Computed values

1. ordered Mg0.25Zn0.75O (P3m1): PET-OMAD-S (machine-learned potential) volume 11.8 Å³ per atom
2. ordered Zr0.5Ti0.5S1.5Se0.5 (P3m1), +5.4% shear deformation between [1-100] and [0001]: r2SCAN+D3(BJ) average nearest-neighbor distance 2.507 Å, min. Zr–1NN distance 2.540 Å, maximum distance from Zr to its first-shell neighbors 2.545 Å
3. La2Y2Lu2O9 (P3m1), -2.4% uniaxial strain along [0001]: DFT-PBE volume 14.3 Å³ per atom
4. ScGa3O6 (Cm): DFT-PBEsol theoretical direct band gap 2.701 eV
5. HfSnS2Se2 (P3m1), ε_biax = -3% in the (0001) plane: PET-OMat-S+D3(BJ) (machine-learned potential) elastic strain energy 20.87 meV atom⁻¹, mean in-plane normal stress in the tension-positive convention -4.762 GPa
6. GeSiCSn (Pmm2): optB88-vdW ΔEf 0.45 eV per atom
7. Li3TiAl2O6 (C2/m): LDA+U net magnetic moment μ 0.08 Bohr magnetons per atom
8. TiSi3O8 (C2/m): DFT-PBE Ti-site bond length averaged over the 6 nearest neighbours 1.942 Å
9. Cs2MnSe2 (Ibam): DFT (r2SCAN) volume 37.3 Å³ per atom; vs measured: volume = 36.33 Å³/atom (diffraction)
10. ordered Sn0.5Ge0.25Si0.25O2 (Pm), ε_biax = -3% in the (001) plane: rigid-ion Morse (force field) elastic strain energy 23.22 meV atom⁻¹, mean in-plane normal stress in the tension-positive convention -12.28 GPa
11. InAl2N3 (Immm): HSE06@PBE theoretical Eg 3.57 eV
12. ZnGeNAs (P3m1), pressurized to 2.5 GPa: PBE+D3 volume 16.4 Å³ per atom
13. PtCdSi (F-43m): DFT-PBEsol (remark: without LO-TO splitting) highest Γ-point phonon frequency 191 cm-1
14. zinc-blende indium phosphide: Vashishta (force field) volume 25.3 Å³ per atom; vs measured: volume = 25.27 Å³/atom (diffraction)
15. VPBr, two-dimensional (2D) nanosheet, isotropic in-plane strain of +1%: DFT (LDA) DOS within ~0.2 eV of EF 0.997 states/eV per atom
16. HfZr2SiO8 (P-4m2): DFT-PBE ΔEf -2.92 eV per atom
17. FePtPdNi (P2/m), +4.5% strain applied along the [100] axis: PET-OMat-S (machine-learned potential) volume 13.3 Å³ per atom
18. LuPb2AsO6 (P4/mmm): DFT-PBE volume 14.0 Å³ per atom
19. fcc nickel, opposite spins on successive (111) layers: DFT-PBE density ρ 8.995 g cm⁻³, average nearest-neighbor distance 2.482 Å; vs measured: Ni (fcc, Fm-3m): density = 8.9 g/cm³ (298 K)
20. ordered Hf0.5Zr0.5O2 (I41/a): DFT-PBEsol volume 10.9 Å³ per atom
21. Ca2ZrSnO6 (Pmm2): MACE-MPA-0 (machine-learned potential) volume 14.3 Å³ per atom
22. TlAuNP (R3m), pressurized to 3 GPa: PET-OMat-S (machine-learned potential) (remark: doubtful: it relaxed to a cell whose proportions differ from the given one's by over 8%) volume 19.8 Å³ per atom
23. PtNi3Cu2Al4 (P3m1), ε_biax = +1% in the (10-10) plane: PET-OMat-S (machine-learned potential) elastic strain energy 1.716 meV atom⁻¹, mean in-plane normal stress in the tension-positive convention 1.962 GPa
24. cobalt(II) sulfide (CoS) (P4/nmm), using the FeS cell parameters: DFT (LDA) theoretical Eg 0.00 eV
25. magnesium hafnate (MgHfO3) (P4mm): PBE+D3(BJ) density ρ 6.038 g cm⁻³, average nearest-neighbor distance 2.015 Å, a 3.956 Å, Hf-site bond length averaged over the 5 nearest neighbours 2.026 Å
26. AlCdInO4 (R3m), pressurized to 7.5 GPa: DFT (r2SCAN) volume 11.7 Å³ per atom
27. ordered Ba0.5Sr0.5TiO3 (P4/mmm), pressurized to 6 GPa: PBEsol+U volume 12.0 Å³ per atom
28. W2CoAl5 (P4/mmm), +0.5% strain applied along the [100] axis: LAK net magnetic moment μ 0.25 Bohr magnetons per atom
29. LaPb2TaO6 (C2/m), ε_biax = +3% in the (001) plane: DFT-PBEsol hole eff. mass (directional harmonic avg.) 0.763 mₑ, elastic strain energy 9.958 meV atom⁻¹, mean in-plane normal stress in the tension-positive convention 3.380 GPa
30. RuCu (Cmmm): DFT-PBE DOS within ~0.2 eV of EF 1.288 states/eV per atom, average electron speed at the Fermi level 3.521 10⁵ m/s
31. KBiTi2O6 (Pmm2): DFT-PBE (remark: doubtful) electron effective mass m* 1.79 mₑ
32. Ge2BiSbTe5 (R3m): optB88-vdW elastic stiffness constant C44 10.33 GPa